[r²SCAN+rVV10] PtSi2P2 (Cc): E_f = -0.51 eV/atom
[r²SCAN+rVV10] KMo3Te3 (P63/m): cell volume per atom = 26.4 A^3/atom
[r²SCAN] cubic YIn7P8 (#216): cell volume per atom = 26.5 A^3/atom
[r²SCAN] MgAl2Te4 (Fd-3m): high-frequency dielectric constant ε∞ = 8.11
[r²SCAN+rVV10] orthorhombic UO2Br2 (#65): net spin moment = 0.00 μB per atom
[r²SCAN+rVV10] BaMg2CoH7 (P3m1): E_f = -0.34 eV/atom
[r²SCAN] Ti2V2AlC2N (P63/mmc): theoretical density = 5.02 g/cc, cohesive energy per atom = 6.34 eV/atom, density of states at the Fermi level = 0.193 per eV per atom
[GGA-PBE] tetragonal Ca2MgBiH4 (#123): E_f = -0.45 eV/atom
[GGA-PBE] hexagonal NaMgPb (#189): theoretical density = 5.23 g/cc, decomposition energy ΔEd (compound minus competing phases) = -4 meV/atom, cohesive energy per atom = 1.98 eV/atom, density of states at the Fermi level = 0.28 per eV per atom
[r²SCAN] BaNbO2N (Pmc21): high-frequency dielectric constant ε∞ = 5.98
[r²SCAN] monoclinic Tl2Ba3I8 (#5): cell volume per atom = 44.8 A^3/atom
[r²SCAN+rVV10] AcSbTe (P4/nmm): theoretical density = 7.81 g/cc, decomposition energy ΔEd (compound minus competing phases) = 13 meV/atom, cohesive energy per atom = 4.53 eV/atom, density of states at the Fermi level = 0.18 per eV per atom
[r²SCAN] rhombohedral AgThTeF3 (#160): cell volume per atom = 23.3 A^3/atom
[r²SCAN] Mg2PtGe (P63/mmc): photon-energy span of the hyperbolic band = 0.00 eV, C* (CIE L*C*h) = 3, color coordinate L* = 78, CIELAB red–green component = -1, b* value = 2, plasma energy (minimum over polarisation directions) = 2.21 eV
[an optimally tuned hybrid (PBE-based)] orthorhombic Ba3TeO4Br2 (#38): tuned short-range Fock exchange fraction α = 23.3 %, spread of the Wannier function used for tuning = 2.86 Å²
[r²SCAN] monoclinic Li2CuTaO4 (#15), element: O: average O 1s screening shift = 1.55 eV
[r²SCAN] tetragonal Cu2AuTaSe4 (#111): computed electronic band gap = 1.40 eV
[r²SCAN] Hg3Se2F2 (I213): cell volume per atom = 21.5 A^3/atom
[r²SCAN] tetragonal LiMg2Tl5 (#123): cell volume per atom = 24.9 A^3/atom
[r²SCAN] cubic ZrP (#225): cell volume per atom = 18.5 A^3/atom; vs observed: volume 18.30 Å³/atom (diffraction)
[an independent-particle absorption spectrum (r²SCAN, shifted to HSE06's gap)] monoclinic BaSn2Te2S (#6), gap: HSE06, wavelength: 589, thickness: 500: computed absorption onset relative to the band gap = 0.04 eV, optical constant n at 589 nm = 4.23, refractive-index anisotropy at 589 nm = 0.469
[r²SCAN+rVV10] triclinic NaW3Se9 (#1): E_f = -0.51 eV/atom
[r²SCAN+rVV10] AlVO4 (Pc), no spin: theoretical density = 4.12 g/cc, cohesive energy per atom = 6.17 eV/atom
[r²SCAN with independent particles and HSE06's gap, at long wavelengths] tetragonal CsF3 (#140): zero-frequency birefringence at the independent-particle level = 0.433, long-wavelength refractive index (IPA) = 1.70
[r²SCAN] CaAcTl2 (Fm-3m): E_f = -0.52 eV/atom
[r²SCAN] rhombohedral Sc2TcZn3 (#166): net spin moment = 0.00 μB per atom
[the Bethe-Salpeter equation (on r²SCAN's bands, from G0W0's gap)] orthorhombic K2LiAuS2 (#66), gap: G0W0: computed lowest dipole-allowed excitonic transition energy (using the G_0W_0 gap) = 3.93 eV
[r²SCAN] LaRu2GeSi (I4mm): theoretical density = 8.01 g/cc, decomposition energy ΔEd (compound minus competing phases) = -4 meV/atom, cohesive energy per atom = 5.86 eV/atom, density of states at the Fermi level = 0.38 per eV per atom
[r²SCAN] Ba2Rh3Ir (R-3m): largest atom-resolved magnetic moment = 0.39 Bohr magnetons, saturation magnetization = 0.09 T, modulus of the electron spin polarization P(EF) = 22 %, energy of the lowest non-ferromagnetic order relative to the ferromagnetic state = 5 meV per magnetic atom
[GGA-PBEsol] rhombohedral Sr2PdSiC6 (#160): E_f = -0.34 eV/atom
[evGW0 from r²SCAN] dolomite-type BaTi(BO3)2: evGW0 direct band gap = 5.58 eV
[DFT-LDA] cubic Os2AlSi (#225): 58.4 nm reflectivity calculated with time-dependent DFT = 34.6 %, 30.4 nm reflectivity calculated with time-dependent DFT = 0.85 %, inverse absorption coefficient α⁻¹ at 58.4 nm from time-dependent density functional theory = 7.3 nm, inverse absorption coefficient α⁻¹ at 30.4 nm from time-dependent density functional theory = 33.1 nm